crystal; space group; case; experimental value; functional; remark; highest optical phonon frequency at Γ [cm^-1]
α-Ge3N4; -; -; Ge3N4 (Fd-3m): highest zone-centre phonon 854 cm⁻¹ (polycrystal, Raman); MACE-MPA-0 (machine-learned potential); without LO-TO splitting; 797
CoNiSi2; No. 123; -; -; DFT-PBE; without LO-TO splitting; 372
wurtzite SiGe; P63mc; -; Si0.5Ge0.5 (diamond-type random alloy, Fd-3m): highest zone-centre phonon 490 cm⁻¹ (film, 300 K, Raman scattering); DFT-PBEsol; without LO-TO splitting; 404
Mo3Pt; No. 221; -; -; DFT-PBE; without LO-TO splitting; 221
Y6ScInN8; P2/m; -; -; PET-MAD-S 1.6 (machine-learned potential); without LO-TO splitting; 579
WRe; No. 65; -2% biaxial strain in the (100) plane; -; SevenNet-l3i5 (machine-learned potential); without LO-TO splitting; 223
KLiNb2O6; R3; -; -; MACE-MPA-0+D3(BJ) (machine-learned potential); without LO-TO splitting; 880
fluorite-type MgF2; -; -; MgF2 (rutile, P42/mnm): highest zone-centre phonon 511.2 cm⁻¹ (single crystal, 300 K, Raman spectroscopy); DFT-PBE; without LO-TO splitting; 381
tetragonal GeO2; -; +6.75% shear strain between [100] and [001]; unstrained GeO2 (rutile-type, P42/mnm): highest zone-centre phonon 873 cm⁻¹ (300 K, micro-Raman spectroscopy); DFT-PBEsol; without LO-TO splitting; 823
3R-CaSi2; R-3m; +2.4% biaxial strain in the (0001) plane, other dimensions held; unstrained CaSi2 (layered Zintl phase, R-3m): highest zone-centre phonon 415 cm⁻¹ (powder, Raman spectroscopy); DFT-PBEsol; without LO-TO splitting; 391
ordered Ga0.875Al0.125Sb; No. 25; -; -; PET-MAD-S 1.6 (machine-learned potential); without LO-TO splitting; 321
α-CTa2; P-3m1; -; -; MACE-MPA-0 (machine-learned potential); without LO-TO splitting; 574
Hf3N4; No. 227; -; -; DFT-PBEsol; without LO-TO splitting; 805
B4AlNAs4; No. 160; -; -; SevenNet-0 (machine-learned potential); without LO-TO splitting; 916
PtAu; No. 123; +0.5% biaxial strain in the (110) plane; -; DFT-PBE; without LO-TO splitting; 162
ZrWO5; No. 107; -; -; PET-MAD-S 1.6 (machine-learned potential); without LO-TO splitting; 1031